## wurtzite GaP (space group P63mc)
HSE06 results
computed band-gap energy: 2.20 eV
measured: GaP (wurtzite, P63mc): band gap 2.13 eV (nanostructure, 4 K)